DFT results

With r2SCAN+rVV10, we obtain for the polar Pca2₁ phase of ZrO<sub>2</sub> with 6.25 cat.% Tb and compensating vacancies on 1.56% of O sites (stress-free, one quasi-random Zr30Tb2O63 cell) (remark: not checked against measurements) a cell parameter a of 5.275 Å, a b-axis lattice parameter of 5.086 Å and a lattice parameter c of 5.122 Å.

Calculations on vacancy-compensated Ca-doped zinc-blende AlN (18.8% of cation sites substituted, 6.25% of N sites vacant) (stress-free, one quasi-random Al39Ca9N45 cell) with r2SCAN (remark: not checked against measurements) yield a cell parameter a of 4.539 Å.

Calculations on vacancy-compensated Ge-doped zinc-blende Al<sub>0.75</sub>Sc<sub>0.25</sub>N (Ge on 12.5% and vacancies on 4.17% of cation sites) (stress-free, one quasi-random Al28Sc12Ge6N48 cell) with LDA (remark: not checked against measurements) yield a cell parameter a of 4.475 Å.

Calculations on anatase TiO2 with 4 interstitial H and 1 Ti vacancy in 8 formula units (lowest arrangement found, stress-free, space group P1, the ideal anatase cell's axes a ≤ b) with PBEsol (remark: not checked against measurements) yield a lattice parameter along the a axis of 3.724 Å, a unit cell parameter b of 3.804 Å, a c of 9.697 Å, a unit-cell volume per formula unit (V/Z) of 34.33 Å^3 and a maximum deviation from 90° of the angles between lattice vectors of 0.5 degrees.

Calculations on wurtzite AlN co-doped with Ca (8.33% of cation sites) and Si (8.33% of cation sites) ((0001) film at -3% biaxial strain, one quasi-random Al40Ca4Si4N48 cell) with r2SCAN (remark: not checked against measurements) yield a cell parameter a of 3.050 Å and a lattice parameter c of 5.136 Å.

Calculations on wurtzite Ga0.75Sc0.25N with Gd on 8.33% of the cation sites (stress-free, one quasi-random Ga32Sc12Gd4N48 cell) with r2SCAN (remark: not checked against measurements) yield a cell parameter a of 3.335 Å and a lattice parameter c of 5.231 Å.

With r2SCAN, we obtain for wurtzite GaN with Ge on 18.8% of the cation sites and compensating vacancies on 6.25% of the cation sites (stress-free, one quasi-random Ga36Ge9N48 cell) (remark: not checked against measurements) a cell parameter a of 3.175 Å and a lattice parameter c of 5.171 Å.

Calculations on rock-salt TiN (Fm-3m) with r2SCAN yield a unit-cell edge length a of 4.232 Å. As measured, it has a = 4.24 Å.

Calculations on Zr<sub>3</sub>As<sub>2</sub> (No. 62) (axes b < c < a) with r2SCAN yield a unit-cell edge length a of 10.589 Å, a unit-cell parameter b of 3.764 Å and a c of 10.143 Å.

With r2SCAN+rVV10, we obtain for perovskite CaHfO3 ((110) film at 0% biaxial strain, space group P-1, pseudocubic axes a ≤ b) (remark: not checked against measurements) a lattice parameter along the a axis of 3.971 Å, a unit cell parameter b of 3.981 Å, a c of 3.976 Å, a unit-cell volume per formula unit (V/Z) of 62.86 Å^3, an average bond angle at anions shared by neighboring octahedra of 146.2 degrees and a maximum deviation from 90° of the angles between lattice vectors of 0.9 degrees.

With LDA, we obtain for zinc blende AlN with Nd on 16.7% of the cation sites (stress-free, one quasi-random Al40Nd8N48 cell) (remark: not checked against measurements) a cell parameter a of 4.509 Å.

With LDA, we obtain for wurtzite Al0.67Sc0.33N with Mg on 4.17% of the cation sites and O on 4.17% of the anion sites (stress-free, one quasi-random Al30Sc16Mg2N46O2 cell) (remark: not checked against measurements) a cell parameter a of 3.266 Å and a lattice parameter c of 4.867 Å.

With r2SCAN, we obtain for MoP (No. 187) (WC-type structure) a unit-cell edge length a of 3.235 Å and a c of 3.182 Å. In experiments on it, a = 3.22, c = 3.19 Å.

Calculations on wurtzite Al<sub>0.67</sub>Sc<sub>0.33</sub>N with Zn on 4.17% of the cation sites and O on 4.17% of the anion sites (stress-free, one quasi-random Al30Sc16Zn2N46O2 cell) with r2SCAN+rVV10 (remark: not checked against measurements) yield a cell parameter a of 3.275 Å and a lattice parameter c of 4.960 Å.

Calculations on wurtzite GaN co-doped with Sr (25% of cation sites) and Ge (25% of cation sites) (stress-free, one quasi-random Ga24Sr12Ge12N48 cell) with r2SCAN (remark: not checked against measurements) yield a cell parameter a of 3.397 Å and a lattice parameter c of 5.367 Å.

Calculations on zincblende Ga<sub>0.75</sub>Sc<sub>0.25</sub>N with 2.08% Y cation substitution (stress-free, one quasi-random Ga35Sc12YN48 cell) with r2SCAN+rVV10 (remark: not checked against measurements) yield a cell parameter a of 4.599 Å.

Calculations on perovskite LaScO3 ((001) film at +3% biaxial strain, space group P21/m, pseudocubic axes a ≤ b) with r2SCAN+rVV10 (remark: not checked against measurements) yield a lattice parameter along the a axis of 4.163 Å, a unit cell parameter b of 4.163 Å, a c of 3.958 Å, a unit-cell volume per formula unit (V/Z) of 68.57 Å^3, an average bond angle at anions shared by neighboring octahedra of 148.0 degrees and a maximum deviation from 90° of the angles between lattice vectors of 1.4 degrees.

With LDA, we obtain for Sc-substituted wurtzite AlN (8.33% cation-site substitution) ((0001) film at -2% biaxial strain, one quasi-random Al44Sc4N48 cell) (remark: not checked against measurements) a cell parameter a of 3.063 Å and a lattice parameter c of 5.025 Å.

Calculations on Gd- and F-doped o-ZrO<sub>2</sub> (Pca2₁), Gd on 12.5% of cation sites and F on 6.25% of anion sites (stress-free, one quasi-random Zr28Gd4O60F4 cell) with LDA (remark: not checked against measurements) yield a cell parameter a of 5.246 Å, a b-axis lattice parameter of 5.064 Å and a lattice parameter c of 5.096 Å.

With r2SCAN, we obtain for wurtzite AlN co-doped with Zn (16.7% of cation sites) and Hf (16.7% of cation sites) ((0001) film at -1% biaxial strain, one quasi-random Al32Zn8Hf8N48 cell) (remark: not checked against measurements) a cell parameter a of 3.186 Å and a lattice parameter c of 5.111 Å.

With r2SCAN+rVV10, we obtain for perovskite SrTiO3 ((111) film at 0% biaxial strain, space group R3c, pseudocubic axes a ≤ b ≤ c) (remark: not checked against measurements; its symmetry isn't settled) a lattice parameter along the a axis of 3.896 Å, a unit cell parameter b of 3.897 Å, a c of 3.897 Å, a unit-cell volume per formula unit (V/Z) of 59.17 Å^3 and an average bond angle at anions shared by neighboring octahedra of 173.2 degrees.

Calculations on zincblende AlN with 25% Cr cation substitution (stress-free, one quasi-random Al36Cr12N48 cell) with LDA (remark: not checked against measurements; an electronic state is unsure) yield a cell parameter a of 4.348 Å.

Calculations on CsCl-type IrGa with r2SCAN yield a unit-cell edge length a of 3.026 Å. Measurements on IrGa (Pm-3m) find a = 3.004 Å (diffraction).

Calculations on zincblende Al<sub>0.67</sub>Sc<sub>0.33</sub>N with 25% Ga cation substitution (stress-free, one quasi-random Al20Sc16Ga12N48 cell) with PBEsol yield a cell parameter a of 4.563 Å.